Simulation summary

| formula | space group | method | volume per atom [Å³ per atom] | experiment |
|---|---|---|---|---|
| cubic CsGeI3 | Pm-3m | r2SCAN | 41.7 | CsGeI3 (R3m): volume 42.79 Å³/atom (293 K, diffraction) |